Computed values

formula & space group & system & method & remark & result & experiment \\
\hline
AuCuIn & P3m1 & - & r2SCAN & - & D(E) averaged from about 0.2 eV below to about 0.2 eV above E_F 0.304 states/eV per atom; average Fermi velocity 10.45 10⁵ m/s & - \\
Al5Cu3 & Pm & ε = +2% along [100], all other strain components zero & PBEsol & - & D(E) averaged from about 0.2 eV below to about 0.2 eV above E_F 0.316 states/eV per atom & - \\
Li2MnNiO3 & P212121 & - & PBE+U & - & largest local magnetic moment (spin contribution) 4.490 Bohr magnetons & - \\
B1 PbTe & - & +2.4% [001] uniaxial strain & GFN1-xTB (tight binding) & - & energy difference ΔE with respect to the unstrained lattice 16.03 meV per atom; uniaxial stress σ (positive in tension) 6.790 GPa & - \\
CoAl2O4 & Fd-3m & +2.4% biaxial strain in the (001) plane & PBE & - & largest local magnetic moment (spin contribution) 2.679 Bohr magnetons & unstrained CoAl2O4 (spinel, Fd-3m): ordered moment 1.9 μB (for Co, 3 K, neutron powder diffraction) \\
Cr2VAs2I2 & C2/m & +2.4% uniaxial strain along [001] & MACE-MPA-0 (machine-learned potential) & - & mean atomic volume 24.6 Å³ per atom & - \\
CGe3Si3 & Cm & +2% [001] uniaxial strain & PBEsol & - & cell parameter a 12.28 angstrom; lattice parameter b 3.660 angstrom; lattice parameter c 11.40 angstrom; ρ_calc 4.097 g/cm³; mean nearest-neighbour distance 2.144 angstrom; min. Si–1NN distance 1.922 angstrom & - \\
HfN & F-43m & - & LDA & - & D(E) averaged from about 0.2 eV below to about 0.2 eV above E_F 0.320 states/eV per atom & - \\
B27 SiTi & - & +1% [001] uniaxial strain & r2SCAN & - & D(E) averaged from about 0.2 eV below to about 0.2 eV above E_F 0.284 states/eV per atom; energy difference ΔE with respect to the unstrained lattice 1.266 meV per atom; uniaxial stress σ (positive in tension) 2.830 GPa & - \\
BaLiP & P-62m & (0001) plane strained biaxially by +0.8% & MACE-MPA-0 (machine-learned potential) & - & energy difference ΔE with respect to the unstrained lattice 0.632 meV per atom; average of the two in-plane principal stresses (tension taken as positive) 0.486 GPa & - \\
MAX-phase CGaMo2 & - & (11-20) plane strained biaxially by -2.4% & r2SCAN & - & strain component in the direction normal to (11-20) 2.494 % & - \\
In2PSb & R3m & applied [1-100]–[11-20] shear of +1.5% & vdW-DF & - & theoretical band gap 0.00 eV & - \\
AlGeO8SiTa & I-4m2 & (001) plane strained biaxially by +1% & PET-OMat-S (machine-learned potential) & - & energy difference ΔE with respect to the unstrained lattice 2.548 meV per atom; average of the two in-plane principal stresses (tension taken as positive) 3.869 GPa & - \\
body-centered tetragonal OZn & - & (001) plane strained biaxially by +3% & PET-MAD-S 1.6 (machine-learned potential) & - & mean atomic volume 12.7 Å³ per atom & unstrained OZn (P63mc): volume 11.80 Å³/atom (diffraction) \\
MgO2 & P42/mnm & - & MACE-MPA-0 (machine-learned potential) & - & relative energy vs. the Pa-3 polymorph 614.2 meV per atom & - \\
O6PbSrTi2 & P4/mmm & -3% [001] uniaxial strain & r2SCAN & doubtful & effective mass of electrons 0.69 m0 & - \\
AuIrMn3Mo3 & Pm & - & LDA & - & E_form 0.03 eV per atom & - \\
orthorhombic perovskite O3SnSr & Pnma & -1% [010] uniaxial strain & revPBE+D3(BJ) & - & effective mass of electrons 0.40 m0 & - \\
Al10MoW & P312 & - & LDA & - & E_form -0.21 eV per atom & - \\
Al4Te2SeS & P3m1 & at 4 GPa & PBE+D3(BJ) & - & change in cell volume -9.458 % & - \\
Ge6S5Se & C2/m & - & PBE & - & ρ_calc 4.575 g/cm³; mean nearest-neighbour distance 2.710 angstrom; cell parameter a 12.22 angstrom; lattice parameter b 5.469 angstrom; lattice parameter c 7.728 angstrom; angle β between the conventional lattice vectors a and c 108.4 degrees & - \\
NbSe2Te2Y & P-6m2 & - & PBE+D3(BJ) & - & mean atomic volume 26.2 Å³ per atom & - \\
GeSi5W3 & Cm & (010) plane strained biaxially by -2% & PBEsol & - & energy difference ΔE with respect to the unstrained lattice 21.10 meV per atom; average of the two in-plane principal stresses (tension taken as positive) -12.93 GPa & - \\
CdZnTe2 & R3m & -3.6% biaxial strain in the (0001) plane & PBE+D3 & - & effective mass of electrons 0.07 m0 & - \\